Q: What does HSE06 give for orthorhombic calcium stannate?
A: The V/N is 12.3 Å3/atom.
In experiments on it, the volume is 12.42 Å³/atom (diffraction).

Q: What does r2SCAN give for Mg6SSe5 (C2/m, No. 12)?
A: The V/N is 20.0 Å3/atom.

Q: What does PET-OMat-S (machine-learned potential) give for Li9Mg2CoO3 (P-3m1)?
A: The V/N is 13.3 Å3/atom.

Q: What does PBEsol give for Ce4Cu4O4TeS3 (I4mm, No. 107)?
A: The V/N is 16.2 Å3/atom.

Q: What does r2SCAN give for Cs2TeCl4Br2 (I4/mmm, No. 139)?
A: The V/N is 34.5 Å3/atom.

Task: estimate the PBEsol result for BaAg2Sn2 (I4/mmm, No. 139).
Answer: V/N 26.0 Å3/atom
When it is measured, the volume is 26.26 Å³/atom (diffraction).

Task: estimate the r2SCAN result for Cd6SnO8 (Fm-3m, No. 225).
Answer: V/N 13.9 Å3/atom

Q: What does BEEF-vdW give for SrCaIrPtSn4 (Amm2, No. 38)?
A: The V/N is 24.7 Å3/atom.

Task: estimate the HSE06 result for Ba4Sr4SiGe3 (P-43m, No. 215).
Answer: V/N 40.7 Å3/atom

Task: estimate the HSE06 result for Cs2SnBr2Cl2I2 (Fmmm, No. 69).
Answer: V/N 40.1 Å3/atom

Task: estimate the PBEsol result for LaPdAs (P63/mmc, No. 194).
Answer: V/N 21.7 Å3/atom

Q: What does PBEsol give for GaBNP (P3m1, No. 156)?
A: The V/N is 11.7 Å3/atom.